DFT results

Q: What does PBEsol give for VTaO4 in No. 31 (on the lattice of TaNbO4)?
A: The net magnetic moment is 0.31 μB per atom.

Task: estimate the optB86b-vdW result for AlIr2Sc in No. 225 (on the lattice of ScIr2Cd).
Answer: density of states within about 0.2 eV of the Fermi level 0.129 states/eV per atom, shear modulus (Hill average) 75.51 GPa, Young's modulus (Hill average) 188.5 GPa, elastic constant C11 224.5 GPa, elastic constant C12 74.92 GPa and elastic constant C44 75.99 GPa

Q: What does PBEsol give for MnZr2S4 in No. 227 (spins ferromagnetic)?
A: The formation energy is -1.35 eV per atom.

Q: What does PBEsol give for CuFeMn8Ti10 in No. 139?
A: The formation energy is -0.29 eV per atom.

Q: What does PBEsol give for ordered Li2Sn0.5Si0.5S3 in No. 1 (+3% uniaxial strain along [100])?
A: The onset of strong absorption (10 per μm) is 2.656 eV, the reflectance at 589 nm is 19.76 %, the refractive index at 589 nm is 2.600, the extinction coefficient at 589 nm is 0.000, the refractive index at 193 nm is 2.218 and the extinction coefficient at 193 nm is 1.488.

Q: What does LDA+SOC give for Co7Mn in No. 225 (at 9 GPa)?
A: The net magnetic moment is 0.93 μB per atom.

Q: What does PET-OMat-S (machine-learned potential) give for Pd2B in No. 58 (-2.4% uniaxial strain along [010])?
A: The energy relative to the unstrained cell is 2.009 meV/atom and the uniaxial stress, positive in tension is -2.011 GPa.

Task: estimate the r2SCAN result for ZnSr2H6 in No. 164.
Answer: volume 11.4 Å³ per atom

Task: estimate the PBEsol result for Ni3As2O8 in No. 2 (remark: without LO-TO splitting).
Answer: highest zone-center phonon frequency 824 cm⁻¹

Task: estimate the r2SCAN result for In2AuPt11Sc2 in No. 139 (remark: doubtful: it includes the strain energy of another functional's geometry).
Answer: formation energy -0.76 eV per atom

Task: estimate the r2SCAN result for Ni3Nb in No. 166.
Answer: density of states within about 0.4 eV of the Fermi level 0.769 states/eV per atom and energy relative to the I4/mmm structure 37.16 meV/atom

Task: estimate the HSE12s+SOC result for ZnLu2Si2 in No. 71.
Answer: volume 19.3 Å³ per atom

Q: What does PBEsol give for Cr3Te4 in R-3 (on the lattice of Cr3Se4) (remark: doubtful: the average over energy may be far from the value at the Fermi level itself, and can even change the other way)?
A: The density of states within about 0.4 eV of the Fermi level is 0.601 states/eV per atom.

Q: What does GFN1-xTB (tight binding) give for InB6As7 in R3?
A: The bulk modulus is 130 GPa.

Task: estimate the HSE06 result for Zn4CdMgO6 in No. 143 (+3% biaxial strain in the (0001) plane, other dimensions held).
Answer: calculated smallest direct gap 2.445 eV and mean in-plane stress, positive in tension 8.161 GPa

Task: estimate the PBEsol result for ordered InP0.2Sb0.8 in No. 65 (at 3 GPa).
Answer: density of states within about 0.2 eV of the Fermi level 0.470 states/eV per atom

Task: estimate the HSE06 result for NaSbTe2 in No. 160.
Answer: formation energy -0.49 eV per atom

Q: What does DD-r²SCANH give for C10H4N2S2 in No. 2 (at 4 GPa)?
A: The calculated smallest direct gap is 3.127 eV.

Task: estimate the HSE06 result for Pt3ZrGe2Si2 in No. 6.
Answer: density of states within about 0.2 eV of the Fermi level 0.250 states/eV per atom

Task: estimate the WC result for K2SF2Cl4 in No. 139.
Answer: hole mass (harmonic mean over directions) 1.826 m_e

Q: What does AM05 give for Anh-B (Mg14Si5O24) (+1% biaxial strain in the (001) plane)?
A: The energy relative to the unstrained cell is 1.954 meV/atom and the mean in-plane stress, positive in tension is 3.091 GPa.

Q: What does SevenNet-l3i5 (machine-learned potential) give for BaGeAs2O8 in No. 12?
A: The bulk modulus is 58 GPa.

Q: What does CHGNet 0.3.0 (machine-learned potential) give for LuKS2 in No. 194?
A: The bulk modulus is 40 GPa.

Task: estimate the PET-MAD-S 1.6 (machine-learned potential) result for ordered WGe0.75Si1.25 in No. 8.
Answer: volume 14.0 Å³ per atom

Q: What does PBEsol give for TaW3B4 in No. 38 (+1% biaxial strain in the (100) plane)?
A: The density of states within about 0.2 eV of the Fermi level is 0.326 states/eV per atom, the energy relative to the unstrained cell is 4.023 meV/atom and the mean in-plane stress, positive in tension is 6.168 GPa.

Task: estimate the PBEsol result for calcium ferrite-type Al2CaO4 (at 12 GPa).
Answer: calculated band gap 4.83 eV

Q: What does PBEsol give for Cd6Ni2Pt in P-3m1?
A: The density of states within about 0.2 eV of the Fermi level is 0.472 states/eV per atom.

Task: estimate the SevenNet-0 (machine-learned potential) result for Li6H2ClF3 in Cm (remark: doubtful: it relaxed to a cell whose proportions differ from the given one's by over 8%).
Answer: bulk modulus 45 GPa

Q: What does BEEF-vdW give for Zr2TaC2 in C2/c?
A: The density of states within about 0.2 eV of the Fermi level is 0.405 states/eV per atom.

Q: What does PBEsol give for NbHfSr2Se6 in No. 123?
A: The formation energy is -1.23 eV per atom.

Q: What does r²SCAN+D3(BJ) give for C12H12Br4CuN2 in No. 2 (at 2 GPa)?
A: The lattice constant a is 6.357 Å, the lattice constant b is 7.410 Å, the lattice constant c is 8.068 Å, the density is 2.772 g/cm³, the mean distance to the nearest neighbour is 1.308 Å and the shortest distance from Cu to its first shell of neighbours is 2.397 Å.
When C12H12Br4CuN2 (P-1) is measured, a = 6.244, b = 7.459, c = 9.59 Å (single crystal, 120 K, single-crystal X-ray diffraction, on the paper's own axes).

Q: What does PBEsol give for Al2GaInBAs5 in No. 8?
A: The formation energy is -0.17 eV per atom.